1. Ir2La [Fd-3m, cubic]: GGA-PBEsol Poisson's ratio (Hill average) 0.334, longitudinal speed of sound in a polycrystal 4.342 km/s, transverse speed of sound in a polycrystal 2.166 km/s, elastic Debye temperature 273.2 K
2. cubic Rb2S, at 6 GPa: r²SCAN+rVV10 volume 31.2 Å³/atom [observed: Rb2S (Fm-3m) at ambient pressure: volume = 37.31 Å³/atom (diffraction)]
3. Mo3Al [P4/mmm, tetragonal]: GGA-PBEsol volume 15.1 Å³/atom
4. Li2PtGa [F-43m]: DFT-LDA density of states within about 0.2 eV of the Fermi level 0.329 states/eV per atom, mean Fermi velocity 8.891 10⁵ m/s
5. WMo3 [Fm-3m, cubic]: GGA-PBEsol density of states within about 0.4 eV of the Fermi level 0.601 states/eV per atom, shear modulus (Hill average) 134.8 GPa, Young's modulus (Hill average) 350.7 GPa, highest zone-centre vibration of the computed cell 228.8 cm⁻¹, energy of mixing from Mo and W in the Im-3m structure -4.823 meV/atom, Poisson's ratio (Hill average) 0.300
6. cubic InP [F-43m, cubic]: PW91 calculated band gap 0.60 eV [observed: band gap = 1.35 eV (cubic (-43m))]
7. TiSiSe [P4/nmm]: PET-OMAD-S (machine-learned potential) elastic constant C44 86.18 GPa, Poisson's ratio (Hill average) 0.227, longitudinal speed of sound in a polycrystal 6.375 km/s, transverse speed of sound in a polycrystal 3.791 km/s, elastic Debye temperature 498.9 K
8. Ti2ZrHfN4 [P4/mmm, tetragonal]: TPSS calculated band gap 0.00 eV
9. TiNb3 [P4/mmm]: PET-MAD-S 1.6 (machine-learned potential) volume 17.9 Å³/atom
10. 1T-TiLiSe2: r2SCAN meta-GGA density of states within about 0.2 eV of the Fermi level 0.627 states/eV per atom, mean Fermi velocity 3.147 10⁵ m/s
11. AlGaN2 [R-3m, rhombohedral]: GGA-PBEsol volume 8.9 Å³/atom
12. Zn4TeS3 [P-43m, cubic]: GGA-PBEsol mean lattice thermal conductivity at 300 K 14.79 W/(m K), mean lattice thermal conductivity at 300 K with a single isotope of each element 15.80 W/(m K)
13. alpha-KHF2, at 4 GPa: GGA-PBEsol calculated band gap 7.59 eV
14. NiAs-type BiPt [P63/mmc, hexagonal]: PET-OMAD-S (machine-learned potential) (remark: without LO-TO splitting) highest zone-center phonon 167 cm-1
15. NaSnN [P63mc]: PET-OMAD-S (machine-learned potential) shear modulus (Hill average) 40.61 GPa, Young's modulus (Hill average) 98.28 GPa, elastic constant C11 162.6 GPa, elastic constant C12 37.62 GPa, elastic constant C13 9.36 GPa, elastic constant C33 95.93 GPa
16. C49 ZrSi2: DFT-LDA density of states within about 0.2 eV of the Fermi level 0.223 states/eV per atom
17. B2 CuPd: GGA-PBEsol (remark: doubtful) density of states within about 0.2 eV of the Fermi level 0.682 states/eV per atom
18. LiF [Fm-3m, cubic], (111)-plane biaxial strain: +1%: GGA-PBEsol (remark: without LO-TO splitting) highest zone-center phonon 301 cm-1 [observed: unstrained LiF (Fm-3m): highest zone-centre phonon = 305.2 cm⁻¹]
19. alpha-MoB2 [P6/mmm]: GGA-PBE density of states within about 0.4 eV of the Fermi level 0.491 states/eV per atom
20. BiAgCs2Cl6 double perovskite [Fm-3m, cubic]: LDA (VWN) calculated smallest direct gap 2.599 eV
21. AlScN2 [P4/nmm, tetragonal]: HSE03 calculated band gap 1.07 eV
22. PtS [P42/mmc, tetragonal], uniaxial [001] strain of +3%: GFN1-xTB (tight binding) (remark: doubtful: it relaxed to a cell whose proportions differ from the given one's by over 8%) volume 18.5 Å³/atom [observed: unstrained PtS (P42/mmc): volume = 18.36 Å³/atom (diffraction)]
23. CaC2 [I4/mmm, tetragonal]: HSE06@PBE calculated smallest direct gap 3.638 eV
24. fcc Ag: GGA-PBE bulk modulus 91 GPa [observed: bulk modulus = 103 GPa (fcc, isothermal)]
25. NbV2HfN4 [P-6m2, hexagonal]: r2SCAN meta-GGA elastic constant C33 678.1 GPa, elastic constant C44 149.2 GPa, Poisson's ratio (Hill average) 0.251, longitudinal speed of sound in a polycrystal 7.846 km/s, transverse speed of sound in a polycrystal 4.527 km/s, elastic Debye temperature 698.4 K
26. diamond cubic Si [Fd-3m, cubic], at 8 GPa: GGA-PBE Poisson's ratio (Hill average) 0.274, longitudinal speed of sound in a polycrystal 9.180 km/s, transverse speed of sound in a polycrystal 5.119 km/s, elastic Debye temperature 636.6 K [observed: Si (Fd-3m) at ambient pressure: Poisson's ratio = 0.22 (298 K), longitudinal speed of sound = 9.2 km/s, transverse speed of sound = 5.34 km/s, Debye temperature = 658 K (value at 0 K)]
27. GaInAg2 [P4/mmm, tetragonal]: SevenNet-0 (machine-learned potential) (remark: doubtful: it relaxed to a cell whose proportions differ from the given one's by over 8%) volume 19.4 Å³/atom
28. MoZrGe2 [R-3m, rhombohedral], at the lattice parameters of ZrTaGe2: GGA-PBEsol resistivity times mean free path, ρλ (in the basal plane) 14.09 10⁻¹⁶ Ω m², resistivity times mean free path, ρλ (along c) 32.27 10⁻¹⁶ Ω m²
29. 211 MAX phase AlNb2C, at the lattice parameters of Nb2GaC: GGA-PBEsol resistivity from phonons at 300 K (in the basal plane) 11.56 μΩ cm, resistivity from phonons at 300 K (along c) 56.90 μΩ cm, electron-phonon coupling constant λ 0.314, electrons' mean free path at 300 K 9.636 nm [observed: unstrained AlNb2C (211 MAX phase, P63/mmc): resistivity = 39 μΩ cm (300 K); unstrained AlNb2C (P63/mmc): resistivity = 39 μΩ cm (295 K)]
30. Ti3NbCN3 [P4mm], on the lattice of Ti3HfCN3: r2SCAN meta-GGA mean distance to the nearest neighbour 2.134 Å, mean distance from the Nb site to its 6 nearest neighbours 2.190 Å
31. Al4La [I4/mmm, tetragonal], at the lattice parameters of SrAl4: r2SCAN meta-GGA resistivity at 300 K 31.2 μΩ cm
32. ZnAlLi2 [Pmma, orthorhombic], SL with (m, n) = (2, 2): PBE+D4 formation energy -0.20 eV/atom